Computed values

UCoGa in #189, (0001) in-plane biaxial strain of +1.6% by r²SCAN (remark: doubtful) → computed energy gap 0.00 eV; vs experiment: unstrained UCoGa (ZrNiAl type, P-62m): band gap = 0 eV (a metal, no gap)
Cr₂TiTe₂Se₂ in #8, -1.5% axial strain along [100] at fixed cross-section by PBEsol → computed energy gap 0.00 eV
Cu₂O (cuprous oxide) in #74, +1% (010) biaxial strain, out-of-plane dimension fixed by PBEsol → computed energy gap 0.00 eV; vs experiment: unstrained Cu2O (cuprite, Pn-3m): band gap = 2.06 eV
SbGa₂NAs₂ in #44 by HSE06 → computed energy gap 0.00 eV
IrB (iridium monoboride) in #63, +3% (010) biaxial strain, out-of-plane dimension fixed by HSE06 → computed energy gap 0.00 eV
KAlTe₂ in #84 by SCAN+rVV10 → computed energy gap 2.13 eV
Sn₃Te₄ in #14 by N12-SX → computed energy gap 0.00 eV
KOH (potassium hydroxide) in #160 by GW (G₀W₀@PBE) → computed energy gap 6.35 eV
Ba₂GaSnP in #11 by PBEsol0 → computed energy gap 0.83 eV
epsilon-indium monoselenide in #187, uniaxial [112̄0] strain of +2.4% by HSE12s → computed energy gap 1.08 eV; vs experiment: unstrained InSe (P-6m2): band gap = 1.31 eV (4 K, near-band-edge photoluminescence peak)
ordered W₀.₇₅Mo₀.₂₅O₃ in #107, (110) in-plane biaxial strain of +1% by HSE06 → computed energy gap 1.46 eV
Pd3CuSn2Sb6 in R-3 by r²SCAN → computed energy gap 0.00 eV
SrZn₂YTe₄ in #10 by HSE06 → computed energy gap 0.00 eV
Y₅ScNi₂Zn₄ in #12, (001) in-plane biaxial strain of +2% by HSE12s → computed energy gap 0.00 eV
MgAl₂SnO₆ in #164, pressure: 6 GPa by HSE06+D3 → computed energy gap 1.70 eV
Al₇PAs₆ in #160, +2% (0001) biaxial strain, out-of-plane dimension fixed by PBEsol → computed energy gap 1.30 eV